Computed values

As measured, unstrained ZnSe (zincblende, F-43m) has a band gap of 2.82 eV (0 K). With PBEsol+D3, we obtain for cubic zinc monoselenide (biaxially strained by +2% in the (110) plane, cell otherwise fixed) a calculated direct gap E<sub>g</sub>,dir of 0.862 eV.
With HSE06, we obtain for Ag<sub>2</sub>Mg<sub>2</sub>In<sub>2</sub>TeSe<sub>5</sub> (space group P1) a formation energy per atom of -0.77 eV per atom.
Experiment gives HfTiO4 (orthorhombic alpha-PbO2 type, disordered, Pbcn) a formation enthalpy of -2034 kJ/mol (powder, 298 K, oxide-melt solution calorimetry with tabulated oxide enthalpies). Calculations on hafnium titanate (space group Pmn2<sub>1</sub>) with r2SCAN yield a formation energy per atom of -3.52 eV per atom.
With PBEsol, we obtain for AgCNS (space group C2/c) (+3% shear strain between [010] and [100]) an elastic strain energy of 0.840 meV/atom and a shearing stress (τ) of 0.514 GPa.
In the lab, ZnTe (F-43m) at ambient pressure shows a band gap of 2.26 eV (bulk). Calculations on zinc telluride (space group F-43m) (pressure: 4 GPa) with GLLB-SC yield a calculated direct gap E<sub>g</sub>,dir of 2.390 eV.
Calculations on Sc<sub>6</sub>RuP<sub>2</sub> (space group P-62m) with N12 yield a formation energy per atom of -0.81 eV per atom.
With PBEsol, we obtain for Mg2PtAl (space group P63/mmc) a density of states within about 0.2 eV of the Fermi energy of 0.292 states/eV per atom, a Hill shear modulus of 54.34 GPa, a Young's modulus (Voigt–Reuss–Hill average) of 137.1 GPa, an elastic stiffness c11 of 190.4 GPa, an elastic stiffness c12 of 84.40 GPa and an elastic stiffness c13 of 48.73 GPa.
Calculations on Ni<sub>3</sub>MgC (space group Pm-3m) with PBEsol yield an average volume per atom of 10.7 Å³ per atom.
Calculations on Sn<sub>7</sub>Si (space group R3m) ((11-20) biaxial strain, ε = +0.75%) with r2SCAN yield a density of states within about 0.2 eV of the Fermi energy of 0.046 states/eV per atom, an elastic strain energy of 1.148 meV/atom and an average in-plane normal stress (+ tensile, − compressive) of 0.715 GPa.
Calculations on ScMoN<sub>3</sub> (space group Ama2) with r2SCAN yield a formation energy per atom of -0.99 eV per atom.
Calculations on Ca<sub>2</sub>ZnO<sub>3</sub> (space group P-3m1) with LDA (remark: without LO-TO splitting) yield a top zone-centre optical mode of 535 cm⁻¹.
Calculations on B<sub>2</sub>PN (space group Amm2) with rVV10 yield an average volume per atom of 12.7 Å³ per atom.